Calculated properties

According to optB88-vdW, AuCoO2 [R-3m, no. 166] (remark: doubtful: the gap is so narrow that the bands may be crossed or inverted) has a calculated electronic band gap of 0.08 eV. According to r2SCAN+rVV10, MgSbO2F [P21/m] (-2% uniaxial strain along [001]) (remark: without LO-TO splitting) has an ω_max(Γ) of 696 1/cm. At the WC level, MgCd2ZnSe4 [R3m] shows an atomic volume of 26.6 Å^3/atom. According to HSE06, YCrF6 [R-3, no. 148] ((0001) plane strained biaxially by -3%) has a highest spin moment of any atom of 2.578 Bohr magnetons, a strain energy per atom of 2.290 meV/atom and a mean in-plane stress (negative in compression) of -0.567 GPa. According to PBEsol, In4Sb3Bi [P-43m, no. 215] ((001) plane strained biaxially by +4.5%) has a strain energy per atom of 21.20 meV/atom and a mean in-plane stress (negative in compression) of 2.079 GPa. According to LDA, 1T-HfSe2 [P-3m1] (-1.6% uniaxial strain along [1-100]) has a calculated E_g (direct) of 1.161 eV. Measurements on unstrained HfSe2 (1T, P-3m1) find a smallest direct gap of 2.02 eV (reflectivity). According to r2SCAN, K3SbTe3 [R3m] has a lowest Γ-point phonon frequency excluding acoustic modes (imaginary reported as negative) of 45.32 1/cm. According to MS0, CsKIn2Cl6 [R3] has a harmonic mean of the directional hole effective masses of 1.119 m_0. According to r2SCAN, Lu2ScCo3C6 [C2, no. 5] has a formation enthalpy of -0.43 eV atom⁻¹. According to mBEEF, Mg3CdGe8 [R-3m] has a density of states N(E) averaged over approximately E_F ± 0.4 eV of 0.228 states/eV per atom. According to r2SCAN, TaAgZnIn [P4mm, no. 99] (lattice fixed to that of ZrAgZnIn) has a lowest Γ-point phonon frequency excluding acoustic modes (imaginary reported as negative) of 61.85 1/cm. According to r2SCAN, magnesium titanium trioxide [Pm-3m, no. 221] has a mean clamped-ion dielectric constant of 5.560, a direction-averaged n(0) of 2.358 and a birefringence Δn (n_e − n_o) of 0.000. In experiments on MgTiO3 (geikielite (hexagonal), R-3), the refractive index is 2.19 (mean index). At the SevenNet-0 (machine-learned potential) level, SrGeF6 [Fm-3m] shows a lowest Γ-point phonon frequency excluding acoustic modes (imaginary reported as negative) of -40.29 1/cm. At the PBEsol level, CuPdAu7 [P312, no. 149] shows a formation enthalpy of -0.03 eV atom⁻¹. At the r2SCAN level, FrRb2Ag3P2 [R-3m, no. 166] shows a lowest Γ-point phonon frequency excluding acoustic modes (imaginary reported as negative) of 43.11 1/cm, a mean clamped-ion dielectric constant of 6.396 and a direction-averaged n(0) of 2.529. According to r2SCAN, RbCdP [P6_3/mmc, no. 194] (lattice fixed to that of KCdP) has a lowest Γ-point phonon frequency excluding acoustic modes (imaginary reported as negative) of 58.64 1/cm.